Computed values

formula; space group; system; experiment; functional; remark; result
monoclinic PdPt3SiGe3; #6; -; -; DFT (LDA); doubtful: it includes the strain energy of another functional's geometry; heat of formation -0.6 eV per atom
tetragonal Sc2MnS4Cl2; #139; sheared by +1.5% between the [110] and [001] axes; -; r2SCAN+rVV10; doubtful: the average over energy may be far from the value at the Fermi level itself, and can even change the other way; spin polarisation of the electronic states near the Fermi level 98.44 %
ZrS2; -; sheet, -0.75% uniaxial strain along a shortest lattice vector; -; hybrid DFT (HSE06); -; computed electronic band gap 1.8 eV
GaSc5N6; Amm2; -; -; DFT (r2SCAN); -; me* 0.52 m₀
trigonal HfTiRuN3; #156; -; -; DFT (r2SCAN); doubtful: it includes the strain energy of another functional's geometry; heat of formation -1.2 eV per atom
Co2AgTi; P-6m2; -; -; optB88-vdW; -; "density of states N(E) averaged over approximately EF ± 0.2 eV 0.859 states/eV per atom; average electron speed at the Fermi level 3.132 10⁵ m/s; spin polarisation of the electronic states near the Fermi level -5.79 %; maximum spin magnetic moment on a single atom 0.537 Bohr magnetons"
Ta2V2GeSi7; Imm2; -; -; AM05; -; average volume per atom 14 Å³/atom
In4GaSb3P2; Imm2; -; -; r2SCANh; -; computed electronic band gap 0.6 eV
tetragonal Ta4BC; #97; -; -; DFT (PBE); -; heat of formation -0.3 eV per atom
TiMoN2; P63/mmc; at 8 GPa; -; DFT (PBEsol); without LO-TO splitting; ω_max(Γ) 650 1/cm
tetragonal BaZnSbF; #129; -; volume = 24.08 Å³/atom (293 K, diffraction); PBEsol+D3(BJ); -; average volume per atom 22 Å³/atom
PtTe2; P-3m1; -; -; vdW-DF-C09; -; "density of states N(E) averaged over approximately EF ± 0.2 eV 0.435 states/eV per atom; average electron speed at the Fermi level 5.830 10⁵ m/s; G_VRH 30.05 GPa; VRH Young's modulus 77.46 GPa; elastic tensor component C11 144.1 GPa; elastic tensor component C12 52.26 GPa"
Pb5Sn2S5Se2; R3m; +1.5% biaxial strain in the (10-10) plane; -; DFT (LDA); -; "E_strain 3.320 meV per atom; mean in-plane stress σ∥ (positive = tensile) 1.362 GPa"
AuBr; Fm-3m; -; -; DFT (LDA); -; computed electronic band gap 0.0 eV
tetragonal AlNbO4; #115; -; -; DFT (r2SCAN); -; average volume per atom 10 Å³/atom
MoNbCo6; P4/mmm; -; -; DFT (r2SCAN); -; heat of formation 0.1 eV per atom